Calculated properties

Calculations on a (1 0 0) slab of α-ThSi2-type LaSi2 (slab thickness = 6.4 Å) with GGA-PBEsol yield a work function Φ of 3.6 eV. Calculations on a (0001) slab of gray antimony (Sb) (slab thickness = 7.3 Å) with PW91 yield a work function Φ of 4.3 eV. As measured, Sb (rhombohedral, R-3m) has a work function of 4.6 eV. Calculations on a two-dimensional (2D) nanosheet of 3R-NbSe2 (layer count 4) with DFT-LDA (remark: doubtful: the result may have an error that comes from the set-up or the analysis) yield a work function Φ of 5.9 eV. Measurements on NbSe2 (P63/mmc) find a work function of 5.9 eV. With GGA-PBEsol, we obtain for the (001) surface of TaW6 [C2/m] (7.0 Å film) a work function Φ of 4.1 eV. With DFT-LDA, we obtain for a (1 0 0) slab of TiNiGe [Pnma] (slab thickness = 9.2 Å) a work function Φ of 3.2 eV. Calculations on the (110) surface of ZrTiSi2 [Pmn21] (9.7 Å film) with GGA-PBE yield a work function Φ of 4.1 eV. With GGA-PBE, we obtain for a (1 0 0) slab of MoRuN2 [Pnnm] (slab thickness = 9.9 Å) a work function Φ of 4.8 eV. With GGA-PBE, we obtain for the (110) surface of MnP-type MoAs [Pnma] (8.9 Å film) a work function Φ of 4.5 eV. Calculations on a (0001)-cut slab of In (~14 Å thick, outermost In replaced by Ag) with GGA-PBE yield a work function Φ of 4.2 eV. Calculations on a (0001) slab of Pt3In2 [P6_3/mmc] (slab thickness = 6.9 Å) with GGA-PBE yield a work function Φ of 4.8 eV. Calculations on a (0 0 1) slab of FeB-type HfSi [Pnma] (slab thickness = 7.8 Å) with DFT-LDA yield a work function Φ of 4.3 eV. Calculations on a (1 0 1) slab of AgO [P4_2/mmc] (slab thickness = 8.3 Å) with GGA-PBE yield a work function Φ of 5.4 eV. With DFT-LDA, we obtain for a (11-20) slab of WC-type MoN (slab thickness = 10.0 Å) a work function Φ of 4.6 eV. Experimentally, MoN (phase not stated) has a work function of 5.33 eV (capacitor top electrode material). With GGA-PBEsol, we obtain for a (11-20) slab of 211 MAX phase Nb2AlC (slab thickness = 7.8 Å) a work function Φ of 3.3 eV. With GGA-PBEsol, we obtain for the (010) surface of CoNiGeSi [Pmc21] (5.8 Å film) a work function Φ of 4.4 eV. Calculations on a (1 0 0) slab of Au2InSn [Pmn2_1] (slab thickness = 6.1 Å) with r²SCAN yield a work function Φ of 4.3 eV. Calculations on the (010) surface of Ti3Cr3S [Cm] (11.4 Å film) with DFT-LDA (remark: doubtful) yield a work function Φ of 3.5 eV. Calculations on the (010) surface of Pt2GeSi [Pmc21] (18.3 Å film) with DFT-LDA yield a work function Φ of 4.9 eV. With GGA-PBE, we obtain for a (11-20) slab of hcp Pt (slab thickness = 6.9 Å) a work function Φ of 5.0 eV. Experiment gives Pt (phase not stated) a work function of 5.65 eV (clean surface in vacuum). With r²SCAN, we obtain for the (0001) surface of Mn3Sn [P63/mmc] (6.5 Å film) a work function Φ of 4.2 eV. With GGA-PBEsol, we obtain for a two-dimensional (2D) nanosheet of W2MoReSe8 a work function Φ of 3.7 eV. With PW91, we obtain for a two-dimensional (2D) nanosheet of PbSi3C3Sn [P3m1] (layer count 2) (remark: doubtful) a work function Φ of 4.1 eV. With r²SCAN, we obtain for a (11-20) slab of ordered WGe0.5Si0.5 [P-6m2] (slab thickness = 7.8 Å) a work function Φ of 4.6 eV. With GGA-PBE, we obtain for the (11-20) surface of BaZrPI [R3m] (8.1 Å film) a work function Φ of 2.2 eV.